With GGA-PBEsol, we obtain for rock-salt CrN (Fm-3m) (remark: not the ground state) a near-Fermi-level density of states (DOS, window half-width ≈ 0.4 eV) of 1.003 states/eV per atom, a degree of spin polarisation around EF of 50.32 % and a largest local magnetic moment (spin contribution) of 1.915 μ_B. As measured, it has an ordered moment of 2.4 μB (for Cr, in the orthorhombic phase below the Néel point, by neutron diffraction). Calculations on the neutral Ni vacancy (V_Ni) in TiNi (P21/m) (-1.5% biaxial strain in the (010) plane, 24-atom supercell) with GGA-PBE yield a near-Fermi-level density of states (DOS, window half-width ≈ 0.4 eV) of 1.063 states/eV per atom. Calculations on the neutral Si vacancy (V_Si) in ThSi (P63/mmc) (periodic cell with 32 atoms) with GGA-PBEsol yield a near-Fermi-level density of states (DOS, window half-width ≈ 0.4 eV) of 0.605 states/eV per atom. Calculations on Al3Ni5 (Cmmm) (-2% biaxial strain in the (001) plane, {110} in the parent tetragonal cell) with GGA-PBE yield a near-Fermi-level density of states (DOS, window half-width ≈ 0.4 eV) of 0.459 states/eV per atom. With GGA-PBEsol, we obtain for Au substituting for Mg (Au_Mg) in Y2MgC2 (P-6m2) (substitution level 1/7) (remark: doubtful: the average over energy may be far from the value at the Fermi level itself, and can even change the other way) a near-Fermi-level density of states (DOS, window half-width ≈ 0.4 eV) of 0.318 states/eV per atom. Calculations on Ta substituting for Nb (Ta_Nb) (site 1 of 2) in VNb2N3 (P-6m2) (25% Ta substitution) with optB88-vdW yield a near-Fermi-level density of states (DOS, window half-width ≈ 0.4 eV) of 0.196 states/eV per atom. Calculations on Zr substituting for Nb in Ti2TaNbRu4 (R-3m) (1 in 4) with vdW-DF-cx yield a near-Fermi-level density of states (DOS, window half-width ≈ 0.4 eV) of 1.071 states/eV per atom. Calculations on Mo3VTe8 (Pm) with DFT-LDA yield a near-Fermi-level density of states (DOS, window half-width ≈ 0.4 eV) of 0.407 states/eV per atom. Calculations on Ga substituting for Ge (Ga_Ge) (next to 6 Co and 3 Ti) in Co3Ti3Ge2Si (P3) (substitution level 1/6) with DFT-LDA yield a near-Fermi-level density of states (DOS, window half-width ≈ 0.4 eV) of 0.761 states/eV per atom. Calculations on Ta substituting for W in NbWS4 (P-6m2) (1 in 4) with GFN1-xTB (tight binding) yield a near-Fermi-level density of states (DOS, window half-width ≈ 0.4 eV) of 0.635 states/eV per atom. Calculations on O substituting for N (O_N) (next to 3 Hf, 2 Ti and 1 Zr) in ordered Hf0.5Zr0.25Ti0.25N (P2/m) (12.5% O substitution) with r²SCAN yield a near-Fermi-level density of states (DOS, window half-width ≈ 0.4 eV) of 0.311 states/eV per atom. With GGA-PBEsol, we obtain for W2MoHf3N6 (P3) a near-Fermi-level density of states (DOS, window half-width ≈ 0.4 eV) of 0.177 states/eV per atom. With r²SCAN, we obtain for the neutral Au vacancy (V_Au) in Sn2AuCu5 (Amm2) (periodic cell with 32 atoms) a near-Fermi-level density of states (DOS, window half-width ≈ 0.4 eV) of 0.277 states/eV per atom. Calculations on Si6GeCSn4 (C2) with GGA-PBE yield a near-Fermi-level density of states (DOS, window half-width ≈ 0.4 eV) of 0.104 states/eV per atom and an E_mix (ref. Si3GeSn2 and Si3CSn2, both Imm2) of -25.85 meV/atom. With r²SCAN, we obtain for a neutral N vacancy (site 3 of 3) in YSc5N6 (P-3m1) (36-atom cell) a near-Fermi-level density of states (DOS, window half-width ≈ 0.4 eV) of 0.098 states/eV per atom. Calculations on the neutral Li vacancy (V_Li) (next to 3 Bi and 9 Li) in BiLi5 (R32) (periodic cell with 24 atoms) with GGA-PBEsol yield a near-Fermi-level density of states (DOS, window half-width ≈ 0.4 eV) of 0.379 states/eV per atom.